DFT results

WC run on GeBiSbTe4, freestanding sheet, in-plane εxx = εyy = +2% (remark: doubtful) finished: ionization energy = 4.78 eV
PBE run on ordered Hf0.25Zr0.75O2 [I-42m, #121], +2.25% (001) biaxial strain, out-of-plane dimension fixed finished: energy relative to the unstrained cell = 18.78 meV/atom, mean in-plane stress, positive in tension = 11.37 GPa
PET-OMat-S (machine-learned potential) run on cobalt platinum nickel germanide CoPt2NiGe4 [Pm, #6] finished: volume = 15.2 Å³ per atom
PBE run on KSrVO4 [Pnma], +3% biaxial strain in the (100) plane, other dimensions held finished: calculated smallest direct gap = 3.747 eV
PBEsol run on MgPb2Se2Te [P-3m1, #164] finished: hole mass (harmonic mean over directions) = 0.220 m_e
Tersoff (force field) run on SiGe [Pmma], at 6 GPa finished: volume = 20.0 Å³ per atom
PET-OMat-S+D3(BJ) (machine-learned potential) run on ordered In0.5Ga0.5As0.25Sb0.75 [Cm, #8], (001) in-plane biaxial strain of +1.5% finished: volume = 30.7 Å³ per atom
HSE06@PBE run on 4H-SiC [P6_3mc, #186], (0001) in-plane biaxial strain of -1.5% finished: calculated band gap = 3.08 eV; vs lab value: unstrained SiC (4H polytype, P63mc): band gap = 3.26 eV